Computed values

DFT (r2SCAN) gives the (010) surface of frohbergite (iron ditelluride) (18.5 Å thick film) (remark: doubtful) an electronic DOS in a window of about ±0.2 eV centered on the Fermi energy of 0.319 states/eV per atom.
PBE+D3(BJ) predicts that a sheet of Hf2ZrSe3Te3 (Cm) (2 layers) has an electronic DOS in a window of about ±0.2 eV centered on the Fermi energy of 0.200 states/eV per atom.
DFT (LDA) gives a (001)-oriented slab of nickel monosilicide (roughly 8 angstroms thick) an electronic DOS in a window of about ±0.2 eV centered on the Fermi energy of 0.401 states/eV per atom.
DFT (LDA) predicts that tetragonal intermetallic Sc2Ni2Sn (P4/mbm, no. 127) has an electronic DOS in a window of about ±0.2 eV centered on the Fermi energy of 0.669 states/eV per atom.
DFT (LDA) gives the (10-10) surface of Nb2GaC (P63/mmc) (5.4 Å film) an electronic DOS in a window of about ±0.2 eV centered on the Fermi energy of 0.530 states/eV per atom.
DFT-PBEsol predicts that trigonal titanium aluminum nitride (Ti3AlN4) (P3m1, no. 156) has an electronic DOS in a window of about ±0.2 eV centered on the Fermi energy of 0.607 states/eV per atom.
DFT (r2SCAN) gives the (010) surface of monoclinic nickel indium antimonide (Ni3In2Sb2) (Cm, no. 8) (4.1 Å thick film) an electronic DOS in a window of about ±0.2 eV centered on the Fermi energy of 0.624 states/eV per atom.
DFT-PBEsol predicts that the (010) surface of monoclinic Ti3CN2 (C2/c, no. 15) (9.0 Å thick film) has an electronic DOS in a window of about ±0.2 eV centered on the Fermi energy of 0.451 states/eV per atom.
vdW-DF-cx gives the (0001) surface of hexagonal intermetallic LaAu3 (P6_3/mmc, no. 194) (4.7 Å thick film) (remark: doubtful) an electronic DOS in a window of about ±0.2 eV centered on the Fermi energy of 0.438 states/eV per atom.
DFT-PBEsol predicts that a (111)-oriented slab of iridium silicide (IrSi2) (roughly 10 angstroms thick) has an electronic DOS in a window of about ±0.2 eV centered on the Fermi energy of 0.598 states/eV per atom.
DFT (r2SCAN) predicts that monoclinic Ta3Ge4Si2 (C2, no. 5) has an electronic DOS in a window of about ±0.2 eV centered on the Fermi energy of 0.365 states/eV per atom.
DFT-PBEsol gives tetragonal yttrium scandium nitride (YSc2N3) (I4/mmm, no. 139) an electronic DOS in a window of about ±0.2 eV centered on the Fermi energy of 0.025 states/eV per atom.
DFT-PBE predicts that orthorhombic intermetallic TaMo5 (Cmmm, no. 65) has an electronic DOS in a window of about ±0.2 eV centered on the Fermi energy of 0.539 states/eV per atom.
revPBE predicts that a (100)-oriented slab of W3Ge2Si4 (thickness ≈ 12 Å, indexed as {112} in the underlying tetragonal cell) has an electronic DOS in a window of about ±0.2 eV centered on the Fermi energy of 0.413 states/eV per atom.
DFT-PBE gives tetragonal potassium manganese phosphide (KMnP) (P4/nmm, no. 129) (remark: not the ground state) an electronic DOS in a window of about ±0.2 eV centered on the Fermi energy of 0.735 states/eV per atom, a spin polarisation near the Fermi level of -43.46 % and a maximum site-projected spin moment of 1.720 μB. In the lab, it shows an ordered moment of 3.96 μB (powder, for Mn, 12 K, neutron diffraction).
DFT (LDA) gives a sheet of YCl (R-3m) (1 layer) an electronic DOS in a window of about ±0.2 eV centered on the Fermi energy of 1.556 states/eV per atom.